Crystal; Space group; Case; Functional; Remark; Result; expt.
orthorhombic germanium dioxide; Fddd, #70; -; optB88-vdW; -; cell volume per atom 11.1 Å3/atom; GeO2 (P42/mnm): volume = 9.21 Å³/atom (diffraction)
cubic CrRu2Ga intermetallic; Fm-3m, #225; at the lattice parameters of CrMn2Ga; PBEsol+SOC; -; magnetic moment per atom 0.30 μB/atom; -
tetragonal Sc3Ni2Hg intermetallic; P4/mmm, #123; -; DFT-HSE06; without LO-TO splitting; ω_max(Γ) 261 cm⁻¹; -
orthorhombic Ta2Ru intermetallic; Fmmm, #69; -; PBEsol+DMFT; -; calculated VBM–CBM gap 0.00 eV; -